When La2O3 (P-3m1) is measured, the band gap is 6.0 eV (approximate). When hexagonal lanthanum sesquioxide (P$\bar{3}$m1) is calculated with r²SCAN, the computed band gap is 4.24 eV. When sulfur at the arsenic position (3-fold site) in a sheet of diarsenic tritelluride (12.5% S doping) is calculated with HSE06 (remark: doubtful: a missing or small moment may come from starting with too little spin, or none), the computed gap between filled and empty levels is 0.000 eV, the net spin moment of the cell is 0.000 μB and the largest spin moment on one atom is 0.000 μB. When Pb substituting for As in NaSn2As2 (R-3m) (1 in 14) is calculated with LDA (remark: doubtful: it includes the strain energy of another functional's geometry), the substitution energy is 0.99 eV. We ran r²SCAN on Te substituting for As (next to 4 Ga) in InGaPAs (R3m) (1 in 8) and found that its lattice constant a is 4.130 Å, its lattice constant c is 40.48 Å, its mean distance from the doped site to its 4 nearest neighbours is 2.709 Å and its change in volume per atom is 2.643 %. When the (11$\bar{2}$0) surface of GeSi$_3$ (R3m) (7.8-Å-thick slab passivated with hydrogen) is calculated with PBEsol, the ionization energy is 4.67 eV. When Ag$_2$Ga$_2$SSe$_3$ (C2) is calculated with rSCAN (remark: doubtful: it includes the strain energy of another functional's geometry), the energy of mixing from AgGaS2 and AgGaSe2 in the I-42d structure is 2.604 meV/atom. We ran HSE06 on OS$_3$Yb$_4$ (Pm$\bar{3}$m) (remark: 4f levels left out) and found that its computed band gap is 3.13 eV. We ran PBE on a neutral oxygen vacancy (2-fold site) in titanium(IV) oxide (Pnma) (oxygen-rich, 24 atoms/cell) and found that its formation energy is 5.85 eV. When As$_3$GaIn$_2$ (P3m1) is calculated with PBE+D3, the computed gap between filled and empty levels is 0.000 eV. When P substituting for Si (site 5 of 7) in Sn2Ge3Si7 (P3m1) (1 in 21) is calculated with r²SCAN, the density of states within about 0.4 eV of the Fermi level is 0.137 states/eV per atom. Experiment gives FePt (P4/mmm) a net moment of 1.7 μB/atom. When fct FePt is calculated with PBEsol, the net magnetic moment is 1.61 μB/atom. When a neutral mercury vacancy in A15 HgTi$_3$ (Pm$\bar{3}$n) (32 atoms per supercell) is calculated with PBE, the mean outward shift of the defect site's first shell of neighbours is -0.018 Å and the largest shift of a host atom is 0.019 Å.